First-principles data

Compound  Symmetry  System  Method  Remark  Result  lab value
Se  P3121  -  PBE+D3  -  shear modulus (Hill average) 16.07 GPa; Young's modulus (Hill average) 38.92 GPa; elastic constant C11 29.86 GPa; elastic constant C12 8.02 GPa; elastic constant C13 18.92 GPa  shear modulus = 9.2 GPa (trigonal, isotropic value for single-crystal data), Young's modulus = 23.4 GPa (hexagonal, isotropic average from single-crystal elastic constants, ultrasonics), C11 = 19.8 GPa (at room temperature, on a single crystal), C12 = 7.3 GPa (trigonal, single crystal, 298 K), C13 = 26.2 GPa (hexagonal, single crystal, 300 K)
trigonal Ta3Zr2CrN6  P3m1  -  PET-OMat-S (machine-learned potential)  -  shear modulus (Hill average) 138.7 GPa; Young's modulus (Hill average) 352.4 GPa; elastic constant C11 390.1 GPa; elastic constant C12 129.9 GPa; elastic constant C13 203.1 GPa; elastic constant C33 501.2 GPa  -
trigonal CaCd2P2  P-3m1  -  PET-MAD-S 1.6 (machine-learned potential)  -  shear modulus (Hill average) 34.75 GPa; Young's modulus (Hill average) 87.06 GPa; elastic constant C11 115.9 GPa; elastic constant C12 39.69 GPa; elastic constant C13 31.34 GPa; elastic constant C33 95.40 GPa  -
rhombohedral Ca6ZnCoTi2O12  R32  -  SevenNet-l3i5 (machine-learned potential)  -  shear modulus (Hill average) 45.87 GPa; Young's modulus (Hill average) 120.8 GPa; elastic constant C11 170.3 GPa; elastic constant C12 93.74 GPa; elastic constant C13 55.27 GPa; elastic constant C33 242.8 GPa  -
tetragonal Cd2HgSSe2  I-4m2  -  Stillinger-Weber (force field)  -  shear modulus (Hill average) 29.19 GPa; Young's modulus (Hill average) 74.48 GPa; elastic constant C11 97.05 GPa; elastic constant C12 28.99 GPa; elastic constant C13 39.73 GPa; elastic constant C33 87.00 GPa  -
orthorhombic Cd2Hg2S3Se  Pmm2  -  PET-MAD-S 1.6+D3(BJ) (machine-learned potential)  -  shear modulus (Hill average) 12.48 GPa; Young's modulus (Hill average) 34.90 GPa; Poisson's ratio (Hill average) 0.398; longitudinal speed of sound in a polycrystal 3.410 km/s; transverse speed of sound in a polycrystal 1.402 km/s; elastic Debye temperature 159.1 K  -
monoclinic Sc5InN6  C2/m  -  PET-MAD-S 1.6+D3(BJ) (machine-learned potential)  -  shear modulus (Hill average) 151.2 GPa; Young's modulus (Hill average) 361.8 GPa  -
hexagonal NbP  P6_3/mmc  -  PET-OMAD-S (machine-learned potential)  -  shear modulus (Hill average) 104.2 GPa; Young's modulus (Hill average) 261.8 GPa; energy relative to the I41md structure 61.80 meV/atom; Poisson's ratio (Hill average) 0.256; longitudinal speed of sound in a polycrystal 6.933 km/s; transverse speed of sound in a polycrystal 3.972 km/s  -
monoclinic Fe2CoCu  P2/m  -  EAM (force field)  -  shear modulus (Hill average) 38.16 GPa; Young's modulus (Hill average) 104.9 GPa; Poisson's ratio (Hill average) 0.374; longitudinal speed of sound in a polycrystal 4.756 km/s; transverse speed of sound in a polycrystal 2.132 km/s; elastic Debye temperature 316.5 K  -
Ti6VSiC4  P-6m2  -  SevenNet-l3i5 (machine-learned potential)  -  shear modulus (Hill average) 80.25 GPa; Young's modulus (Hill average) 208.9 GPa; elastic constant C11 331.6 GPa; elastic constant C12 134.3 GPa; elastic constant C13 104.9 GPa; elastic constant C33 248.8 GPa  -
Sb  P63/mmc  -  PET-OMAD-S (machine-learned potential)  -  shear modulus (Hill average) 18.54 GPa; Young's modulus (Hill average) 49.97 GPa; energy relative to the R-3m structure 141.2 meV/atom  Sb (A7, R-3m): shear modulus = 20.7 GPa; Sb (R-3m): Young's modulus = 77.9 GPa (298 K)
cubic HfZr3N4  Pm-3m  -  SevenNet-0 (machine-learned potential)  -  shear modulus (Hill average) 100.8 GPa; Young's modulus (Hill average) 268.6 GPa; elastic constant C11 471.5 GPa; elastic constant C12 165.3 GPa; elastic constant C44 75.73 GPa  -
rhombohedral CoPt2Ni  R-3m  -  PET-OMat-S (machine-learned potential)  -  shear modulus (Hill average) 93.57 GPa; Young's modulus (Hill average) 243.3 GPa; elastic constant C11 358.1 GPa; elastic constant C12 145.7 GPa; elastic constant C13 117.5 GPa; elastic constant C33 351.0 GPa  -
orthorhombic CdGeAs2  Aem2  -  SevenNet-l3i5 (machine-learned potential)  -  shear modulus (Hill average) 15.66 GPa; Young's modulus (Hill average) 42.40 GPa; highest zone-centre vibration of the computed cell 244.9 cm⁻¹; energy relative to the I-42d order 23.67 meV/atom  CdGeAs2 (I-42d): shear modulus = 29.5 GPa, Young's modulus = 76.2 GPa
L12 NiPd3  -  at the lattice parameters of Al3Ni  SevenNet-0 (machine-learned potential)  -  shear modulus (Hill average) 61.11 GPa; Young's modulus (Hill average) 166.8 GPa; elastic constant C11 240.8 GPa; elastic constant C12 187.7 GPa; elastic constant C44 105.7 GPa; Poisson's ratio (Hill average) 0.365  -
t-Te  -  -  DFT-LDA  doubtful  shear modulus (Hill average) 26.21 GPa; Young's modulus (Hill average) 65.01 GPa; elastic constant C11 61.62 GPa; elastic constant C12 15.34 GPa; elastic constant C13 38.07 GPa; elastic constant C33 97.24 GPa  shear modulus = 16.7 GPa (polycrystal, 298 K), Young's modulus = 41.4 GPa, C11 = 34.4 GPa (trigonal, single crystal, 298 K), C12 = 8 GPa, C13 = 25.7 GPa (single crystal), C33 = 72 GPa
trigonal In3As2Sb  P3m1  -  SevenNet-l3i5 (machine-learned potential)  -  shear modulus (Hill average) 17.26 GPa; Young's modulus (Hill average) 45.69 GPa; elastic constant C11 67.72 GPa; elastic constant C12 31.89 GPa; elastic constant C13 29.09 GPa; elastic constant C33 73.25 GPa  -
Ag5PBr2  R-3m  -  MACE-MPA-0 (machine-learned potential)  -  shear modulus (Hill average) 3.93 GPa; Young's modulus (Hill average) 11.41 GPa; elastic constant C11 46.11 GPa; elastic constant C12 40.37 GPa; elastic constant C13 30.07 GPa; elastic constant C33 52.26 GPa  -
tetragonal PbMgSSe  P4/mmm  -  PET-OMat-S (machine-learned potential)  -  shear modulus (Hill average) 31.79 GPa; Young's modulus (Hill average) 79.67 GPa; elastic constant C11 98.54 GPa; elastic constant C12 51.64 GPa; elastic constant C13 16.49 GPa; elastic constant C33 118.2 GPa  -
Pd  Fm-3m  -  MACE-MPA-0 (machine-learned potential)  -  shear modulus (Hill average) 46.28 GPa; Young's modulus (Hill average) 125.1 GPa; elastic constant C11 170.7 GPa; elastic constant C12 125.5 GPa; elastic constant C44 74.48 GPa; Poisson's ratio (Hill average) 0.352  shear modulus = 50 GPa (fcc, 293 K), Young's modulus = 117 GPa (cold worked), C11 = 224 GPa (fcc), C12 = 176 GPa (cubic, single crystal), C44 = 71.7 GPa (at room temperature, on a single crystal), Poisson's ratio = 0.39 (fcc, 298 K, annealed)
cubic In4PN3  P-43m  -  GFN1-xTB (tight binding)  -  shear modulus (Hill average) 24.39 GPa; Young's modulus (Hill average) 65.81 GPa; elastic constant C11 100.3 GPa; elastic constant C12 58.87 GPa; elastic constant C44 27.21 GPa; Poisson's ratio (Hill average) 0.349  -
α-CaF2  -  -  GGA-PBE  -  shear modulus (Hill average) 38.22 GPa; Young's modulus (Hill average) 98.56 GPa; elastic constant C11 154.4 GPa; elastic constant C12 39.77 GPa; elastic constant C44 28.97 GPa  shear modulus = 42.7 GPa (298 K, ultrasonic pulse superposition), Young's modulus = 96 GPa, C11 = 165 GPa (293 K), C12 = 44.96 GPa (single crystal, 273.1 K), C44 = 33.8 GPa (cubic, single crystal, 298 K)
Ag  Fm-3m  -  EAM (force field)  -  shear modulus (Hill average) 29.86 GPa; Young's modulus (Hill average) 81.77 GPa; elastic constant C11 124.8 GPa; elastic constant C12 93.83 GPa; elastic constant C44 46.28 GPa  shear modulus = 27 GPa (isotropic), Young's modulus = 75 GPa (293 K), C11 = 120 GPa (fcc, single crystal, 298 K), C12 = 92 GPa (cubic, single crystal, 298 K, adiabatic), C44 = 46.4 GPa (single crystal, 300 K, ultrasonic pulse-echo)
In2Ga3AlN6  Cm  -  GFN1-xTB (tight binding)  -  shear modulus (Hill average) 41.67 GPa; Young's modulus (Hill average) 108.4 GPa  -
monoclinic Ti2ZrMoSi4  C2/m  -  MACE-MPA-0 (machine-learned potential)  -  shear modulus (Hill average) 57.02 GPa; Young's modulus (Hill average) 150.6 GPa; Poisson's ratio (Hill average) 0.320; longitudinal speed of sound in a polycrystal 6.475 km/s; transverse speed of sound in a polycrystal 3.330 km/s; elastic Debye temperature 441.0 K  -
zinc blende MgSe  -  -  GGA-PBEsol  -  shear modulus (Hill average) 14.96 GPa; Young's modulus (Hill average) 40.66 GPa; energy relative to the wurtzite structure 5.80 meV/atom; Poisson's ratio (Hill average) 0.359  -
tetragonal La3PrO4Cl4  I4mm  -  MACE-MPA-0 (machine-learned potential)  -  shear modulus (Hill average) 30.24 GPa; Young's modulus (Hill average) 79.38 GPa; elastic constant C11 139.8 GPa; elastic constant C12 43.01 GPa; elastic constant C13 50.66 GPa; elastic constant C33 82.87 GPa  -
HfNb3O8  Immm  -  MACE-MPA-0 (machine-learned potential)  -  shear modulus (Hill average) 75.36 GPa; Young's modulus (Hill average) 203.3 GPa; Poisson's ratio (Hill average) 0.349; longitudinal speed of sound in a polycrystal 7.053 km/s; transverse speed of sound in a polycrystal 3.398 km/s; elastic Debye temperature 491.2 K  -
orthorhombic Sc6InN7  Immm  -  PET-MAD-S 1.6 (machine-learned potential)  -  shear modulus (Hill average) 150.8 GPa; Young's modulus (Hill average) 359.7 GPa  -
CdZn3S4  P3m1  -  PET-OMAD-S (machine-learned potential)  -  shear modulus (Hill average) 27.39 GPa; Young's modulus (Hill average) 72.70 GPa; elastic constant C11 105.4 GPa; elastic constant C12 52.77 GPa; elastic constant C13 45.06 GPa; elastic constant C33 136.6 GPa  -
monoclinic Li2VO3  Cc  -  PET-OMat-S (machine-learned potential)  -  shear modulus (Hill average) 79.45 GPa; Young's modulus (Hill average) 190.5 GPa; Poisson's ratio (Hill average) 0.199; longitudinal speed of sound in a polycrystal 7.722 km/s; transverse speed of sound in a polycrystal 4.734 km/s; elastic Debye temperature 753.4 K  -
tetragonal CaTiO2Te  P4/mmm  -  GGA-PBE  -  shear modulus (Hill average) 47.80 GPa; Young's modulus (Hill average) 121.5 GPa; elastic constant C11 224.6 GPa; elastic constant C12 112.1 GPa; elastic constant C13 20.39 GPa  -